Nd2BiO2 (I4/mmm): theory against experiment

### Lattice constant a
| source | value | notes |
|---|---|---|
| experiment | 3.993 Å | powder |
| GGA-PBEsol | 3.927 Å | calculated |

### Lattice constant c
| source | value | notes |
|---|---|---|
| experiment | 13.67 Å | powder |
| GGA-PBEsol | 13.63 Å | calculated |